With hybrid DFT (HSE06), we obtain for K$_2$TlFe$_3$O$_6$ in P1, No. 1 a calculated minimum direct energy gap of 3.95 eV. With hybrid DFT (HSE06), we obtain for RbK2AlO3 in C2/m a calculated minimum direct energy gap of 4.51 eV. With hybrid DFT (HSE06), we obtain for RbAuBr$_6$ in F$\bar{4}$3m, No. 216 a calculated minimum direct energy gap of 0.47 eV. With r2SCAN+rVV10, we obtain for Ni(ClO$_4$)$_2$ in R$\bar{3}$, No. 148 a calculated minimum direct energy gap of 3.11 eV. With DFT (r2SCAN), we obtain for K2CoH5 in Cmcm (no spin) a calculated minimum direct energy gap of 0.49 eV. With r2SCAN+U+rVV10, we obtain for CuTiCl$_6$ in P2, No. 3 a calculated minimum direct energy gap of 0.97 eV. Calculations on KLaP$_2$S$_6$ in Pc, No. 7 with hybrid DFT (HSE06) yield a calculated minimum direct energy gap of 3.71 eV. Calculations on FrAg$_3$S$_2$ in P$\bar{3}$m1, No. 164 with HSEsol yield a calculated minimum direct energy gap of 3.12 eV, a D$_{calc}$ of 5.28 g/cc and a formation energy ΔE$_{cp}$ relative to the most competing phases of -46 meV per atom. With hybrid DFT (HSE06), we obtain for PtI$_3$ in C2/c, No. 15 a calculated minimum direct energy gap of 1.01 eV. Calculations on RbGeClF$_2$ in P2$_1$/m, No. 11 with hybrid DFT (HSE06) yield a calculated minimum direct energy gap of 4.48 eV. Calculations on KTl$_2$NbTe$_4$ in I$\bar{4}$2m, No. 121 with hybrid DFT (HSE06) yield a calculated minimum direct energy gap of 1.85 eV. Calculations on CrSbO$_4$ in I4$_1$md, No. 109 with hybrid DFT (HSE06) yield a calculated minimum direct energy gap of 3.36 eV. Calculations on BaMg$_4$GeSb$_2$ in R3m, No. 160 with HSEsol yield a calculated minimum direct energy gap of 0.93 eV, a D$_{calc}$ of 4.04 g/cc and a formation energy ΔE$_{cp}$ relative to the most competing phases of 104 meV per atom. With hybrid DFT (HSE06), we obtain for CaHfO$_3$ in R3c, No. 161 a calculated minimum direct energy gap of 6.42 eV. With DFT (r2SCAN), we obtain for NaMnCr$_3$S$_6$ in C2, No. 5 a calculated minimum direct energy gap of 1.20 eV. With r2SCAN+rVV10, we obtain for AlH$_3$AsO$_3$(OH)$_3$ in R3, No. 146 a calculated minimum direct energy gap of 4.13 eV. Calculations on AgCO$_3$ in C2/m, No. 12 with hybrid DFT (HSE06) yield a calculated minimum direct energy gap of 0.64 eV. With hybrid DFT (HSE06), we obtain for KCaAs in F$\bar{4}$3m, No. 216 a calculated minimum direct energy gap of 2.26 eV. Calculations on LaBiO$_2$Se in Cmcm, No. 63 with HSE06+D3 yield a calculated minimum direct energy gap of 3.07 eV, a D$_{calc}$ of 8.28 g/cc and a formation energy ΔE$_{cp}$ relative to the most competing phases of -26 meV per atom. With hybrid DFT (HSE06), we obtain for LiAl$_2$SbN$_4$ in Pc, No. 7 a calculated minimum direct energy gap of 3.62 eV. Experiment gives RbSc(SeO3)2 (P63mc) an optical gap of 4.9 eV (298 K, UV-vis diffuse reflectance). Calculations on RbSc(SeO3)2 in P63mc with hybrid DFT (HSE06) yield a calculated minimum direct energy gap of 5.95 eV. Calculations on Na$_2$CdS$_2$ in P3$_2$21, No. 154 with hybrid DFT (HSE06) yield a calculated minimum direct energy gap of 2.71 eV. Calculations on Tl$_3$VO$_4$ in Pmn2$_1$, No. 31 with hybrid DFT (HSE06) yield a calculated minimum direct energy gap of 3.58 eV. Calculations on MnOF in P41212 with hybrid DFT (HSE06) yield a calculated minimum direct energy gap of 2.62 eV and a D$_{calc}$ of 4.69 g/cc. With hybrid DFT (HSE06), we obtain for AgPbSF in P6$_3$mc, No. 186 a calculated minimum direct energy gap of 1.66 eV. Measurements on NaSbSe2 (Fm-3m) find a band gap of 1.3 eV (298 K, approximate). Calculations on NaSbSe$_2$ in C2/c, No. 15 with hybrid DFT (HSE06) yield a calculated minimum direct energy gap of 0.90 eV. Calculations on K$_3$TaS$_4$ in I$\bar{4}$3m, No. 217 with hybrid DFT (HSE06) yield a calculated minimum direct energy gap of 3.46 eV. Calculations on TiSi2O6 in P-1 with r2SCAN+rVV10 yield a calculated minimum direct energy gap of 4.06 eV. When Rb2PtI6 (Fm-3m) is measured, the optical gap is 1.33 eV (powder). With HSEsol, we obtain for Rb$_2$PtI$_6$ in Fm$\bar{3}$m, No. 225 a calculated minimum direct energy gap of 1.14 eV, a D$_{calc}$ of 5.34 g/cc and a formation energy ΔE$_{cp}$ relative to the most competing phases of -46 meV per atom. Calculations on ScTeCl in Pmmn, No. 59 with hybrid DFT (HSE06) yield a calculated minimum direct energy gap of 1.37 eV. With HSEsol, we obtain for LiCuSnBr6 in R3 a calculated minimum direct energy gap of 1.80 eV, a D$_{calc}$ of 4.66 g/cc and a formation energy ΔE$_{cp}$ relative to the most competing phases of 65 meV per atom. Calculations on Cs2Se in Fm-3m with hybrid DFT (HSE06) yield a calculated minimum direct energy gap of 3.28 eV.